Simulation summary

According to GGA-PBEsol, cupric oxide (space group No. 131) (-0.8% uniaxial strain along [100]) has a density of electronic states g(E) within roughly 0.2 eV on either side of the Fermi level of 0.559 states/eV per atom, an average Fermi velocity of 2.970 10⁵ m/s, an E_strained − E_unstrained of 0.450 meV per atom and a stress along the uniaxial loading direction (positive for tension) of -1.290 GPa. According to WC, Al3Cu2Pd (space group No. 123) has a density of electronic states g(E) within roughly 0.2 eV on either side of the Fermi level of 0.229 states/eV per atom. At the mBEEF level, AlMo6Ge (space group No. 200) (remark: doubtful) shows a mixing enthalpy with respect to Pm-3n Mo3Ge and Pm-3n Mo3Al of -13.13 meV per atom. Experimentally, AlGa3N4 (alloy, P63mc) has a band gap of 3.95 eV (film, 106 nm, 300 K, spectroscopic ellipsometry). According to HSE, AlGa3N4 (space group No. 215) (+1.6% biaxial strain in the (001) plane) has a calculated minimum direct band gap of 3.428 eV. According to rVV10, Sn2VS2Se4 (space group No. 156) has a formation enthalpy of -0.43 eV per atom. According to GGA-PBEsol, GaNiO3 (space group No. 194) (+0.5% biaxial strain in the (11-20) plane) (remark: without LO-TO splitting) has a maximum zone-center phonon frequency (no LO-TO splitting) of 722 cm^-1. According to GGA-PBEsol, AuNi4 (space group No. 166) (at 4 GPa) has a magnetization M of 0.47 μB per atom. According to HSE, AlCa2Ba (space group No. 123) has a cell volume per atom of 38.7 Å3/atom. At the r2SCAN+D3(BJ) level, ZrHfSe3Te (space group No. 156) (-2.25% uniaxial strain along [1-100], other dimensions held) shows a nearest-neighbor distance averaged over all atoms of 2.694 angstrom, a minimum distance from Se to its nearest neighbors of 2.653 angstrom and a d_max from Se to its first coordination shell of 2.677 angstrom. According to HSE, Sc2CaSrAs2O2 (space group No. 6) has a calculated VBM–CBM gap of 0.61 eV. At the GGA-PBEsol level, RuTi2Hf (space group No. 123) shows an incompressibility of 151 GPa. At the r²SCAN level, HfMgSiO5 (space group No. 9) shows a cell volume per atom of 12.2 Å3/atom.